Simulation summary

monoclinic SnHf2S4Se2 (space group Cm, no. 8) by HSE06+D3 → volume 24.3 Å³/atom
tetragonal Al2Ga2Mg (space group I4/mmm, no. 139) by r2SCAN+SOC → volume 18.6 Å³/atom
monoclinic SnZn2SiP4 (space group C2, no. 5) by PBEsol → volume 20.5 Å³/atom
monoclinic VNb3O10 (space group Pm, no. 6) by PET-OMAD-S+D3(BJ) (machine-learned potential) → volume 13.3 Å³/atom
triclinic W4NbTa (space group P-1, no. 2) by PBEsol → volume 16.2 Å³/atom
rhombohedral LaH2Cl (space group R-3m, no. 166) by r2SCAN+D4 → volume 17.4 Å³/atom
triclinic RhCoLa6C8 (space group P-1, no. 2) by r2SCAN → volume 17.4 Å³/atom
tetragonal Ni4Re (space group I4/m, no. 87) by MACE-MPA-0 (machine-learned potential) → volume 11.7 Å³/atom
tetragonal Sn2Nb (space group I4/mcm, no. 140) by SOGGA → volume 21.6 Å³/atom; vs lab value: Sn2Nb (Fddd): volume = 22.19 Å³/atom (diffraction)
monoclinic Ba4SiCl4 (space group C2/m, no. 12) by r2SCAN → volume 40.4 Å³/atom
trigonal MoTi2HfN4 (space group P-3m1, no. 164) by PBEsol → volume 10.2 Å³/atom
trigonal BiGaCsH (space group P3m1, no. 156) by LDA → volume 27.8 Å³/atom
Ta5Nb3 (space group P4/mmm) by PBEsol → volume 17.6 Å³/atom
monoclinic Pb2SrI6 (space group C2/m, no. 12) by r2SCAN+rVV10 → volume 43.4 Å³/atom
rhombohedral Ga5NP3As (space group R3m, no. 160) by r2SCAN+D3(BJ) → volume 18.7 Å³/atom
HfTiO4 (space group P2/c) by r2SCAN (remark: doubtful: the cells may differ in a second way, such as a distortion that only some of them made, so their differences needn't come from the stated change) → volume 11.1 Å³/atom
orthorhombic Ga2CaSr2Ge2 (space group Immm, no. 71) by PBEsol → volume 25.7 Å³/atom
monoclinic PbFrSb (space group C2/m, no. 12) by PBEsol → volume 42.0 Å³/atom
trigonal GaBaGeH (space group P3m1, no. 156) by r2SCAN+D3(BJ) → volume 20.9 Å³/atom
trigonal Cu2Bi6SiGeSe14 (space group P3, no. 143) by PBEsol → volume 24.7 Å³/atom
orthorhombic Cu8La4Ge2SbP5 (space group Fmm2, no. 42) by HSE06 → volume 17.8 Å³/atom
InGa2AlO6 (space group R-3) by r2SCAN+D4 → volume 10.4 Å³/atom
orthorhombic PtWHf2 (space group Cmmm, no. 65) by HSE06 → volume 18.2 Å³/atom
hexagonal TlCoCl3 (thallium cobalt trichloride) (space group P6_3/mmc, no. 194) by PET-OMat-S (machine-learned potential) → volume 25.1 Å³/atom